First-principles data

crystal, symmetry, system, method, result, measured
rhombohedral NaK4At5, "R-3m, no. 166", -, HSE06 hybrid DFT, lattice constant a 5.076 Å; c-axis lattice parameter 62.66 Å, -
LiH2N, -, two-dimensional (2D) nanosheet, HSE06 hybrid DFT, lattice constant a 3.403 Å; lattice parameter b 4.753 Å; geometric thickness (center to center of the outermost atoms) 3.372 Å, -
nickel, -, -, DFT (PBEsol), lattice constant a 3.464 Å, "a = 3.524 Å (face-centered cubic, 300 K)"
orthorhombic gadolinium indate, "Pnma, no. 62", -, DFT (PBEsol), lattice constant a 5.844 Å; lattice parameter b 8.116 Å; c-axis lattice parameter 5.517 Å; ρ_calc 8.125 g cm⁻³; average nearest-neighbour interatomic distance 2.172 Å; smallest interatomic separation 2.138 Å, -